DFT results

tetragonal vanadium molybdenum germanide VMo5Ge2 (P-4m2), Ge(Mo) (q = 0) (next to 2 V), calculated in a cell of 32 atoms | r²SCAN+D3(BJ) | density of states within about 0.4 eV of the Fermi energy: 0.527 states/eV per atom
monoclinic indium gallium arsenide In6GaAs7 (Cm) | HSE03 | calculated gap between the highest occupied and lowest unoccupied levels: 0.175 eV
In2Bi2Te5 (P-3m1), Pb substituting for In, 1 in 8 | HSE06+D3(BJ) (remark: doubtful) | density of states within about 0.4 eV of the Fermi energy: 0.301 states/eV per atom
triclinic HfCu2S2Se (P-1), Br(Se), 1 in every 4 substituted | DFT (r2SCAN) | energy of substitution: 1.15 eV
trigonal Rh-Pd compound Rh2Pd (P-3m1), Ag(Pd), 1 in every 9 substituted | DFT (r2SCAN) | energy of substitution: 0.41 eV
monoclinic lithium oxide LiO (C2/m) | RS-DDH | calculated max. energy gap near E_F: 7.115 eV | calculated gap between the highest occupied and lowest unoccupied levels: 7.115 eV; vs measured: LiO (P63/mmc): optical gap = 3.0 eV (powder, 295 K, UV/Vis diffuse reflectance)
indium aluminum sulfide InAlS3, two-dimensional structure | SCAN | calculated max. energy gap near E_F: 2.703 eV | calculated gap between the highest occupied and lowest unoccupied levels: 2.703 eV
tetragonal zirconium nickel silicide ZrNiSi (P4/nmm), (001) slab, t_film = 6.3 Å | TM | density of states within about 0.2 eV of the Fermi energy: 0.499 states/eV per atom
PuGe3 (Pm-3m), (111) surface, 9.7 Å film | DFT-PBEsol (remark: not the ground state) | work function Φ: 3.93 eV
cubic zinc oxide ZnO (F-43m), Mn(Zn), 1 in every 27 substituted | DFT (r2SCAN) | energy of substitution: -0.43 eV
trigonal Al2ScB3N6 (P31m) | RPA@r²SCAN (remark: doubtful: it includes the strain energy of another functional's geometry) | ΔE_f: -0.92 eV atom⁻¹
rhombohedral Ta-V-Rh compound Ta3V3Rh2 (R32), v(Ta) (q = 0), calculated in a cell of 32 atoms | DFT (r2SCAN) | mean outward relaxation of the nearest neighbours around the defect: -0.037 Å | largest displacement of a host atom: 0.174 Å
trigonal platinum tin molybdenum sulfide PtSnMoS6 (P312), two-dimensional structure, thickness 1 layer | r²SCAN+rVV10 (remark: doubtful: the cells may differ in a second way, such as a distortion that only some of them made, so their differences needn't come from the stated change) | E_vac − E_VBM: 6.06 eV
cubic CdPo (F-43m), (110) slab, t_film = 14.2 Å | DFT (r2SCAN) | electron affinity (EA): 4.28 eV
KB2TaO6 (Pmn21), S substituting for O (site 2 of 4), 1 in 24 | DD-r²SCANH | calculated max. energy gap near E_F: 5.736 eV | calculated gap between the highest occupied and lowest unoccupied levels: 5.736 eV
monoclinic ordered In0.4Ga0.2Al0.4As (C2) | DFT-PBEsol | lowest optical phonon frequency at Γ (imaginary shown as negative): 69.09 cm⁻¹
Cu2MnSiS4 (Pmn21) | DFT (r2SCAN) | lattice parameter along the a axis: 7.491 Å | b lattice parameter: 6.380 Å | lattice constant c: 6.160 Å; vs measured: a = 7.536, b = 6.442, c = 6.187 Å (295 K, powder XRD, on the paper's own axes)
tetragonal Co-Zn-Al compound Co2ZnAl3 (P4/mmm), (110) slab, t_film = 4.0 Å | DFT (r2SCAN) | net magnetization: 0.40 μ_B/atom
tetragonal La-Ag-Al compound La4AgAl (P4/mmm) | DFT (r2SCAN) | ΔE_f: -0.19 eV atom⁻¹
monoclinic Ba3NF3 (P21/m), (010) slab, t_film = 4.0 Å | DFT-PBEsol | surface energy γ: 0.40 J/m²
InGa3P3As (Amm2), B substituting for Ga (next to 1 As and 3 P), 1 in 12 | hybrid DFT (HSE06) | energy of substitution: 1.63 eV
Ti-Ru-Rh-Zn compound TiRuRhZn, thin (110)-oriented layer, approx. thickness 8 Å, Ir instead of the outermost Rh | DFT-PBEsol | mean nearest-neighbour distance: 2.518 Å | out-of-plane distance between the outermost atoms: 7.015 Å | separation between a replacement atom and the closest atom in the rest of the thin film: 2.525 Å
Y3Zn2Al7 (R-3m) | SOGGA (remark: doubtful) | density of states within about 0.4 eV of the Fermi energy: 0.350 states/eV per atom
trigonal barium yttrium hafnium oxide Ba3YHf2O9 (P-3m1) | AM05 | density of states within about 0.4 eV of the Fermi energy: 0.664 states/eV per atom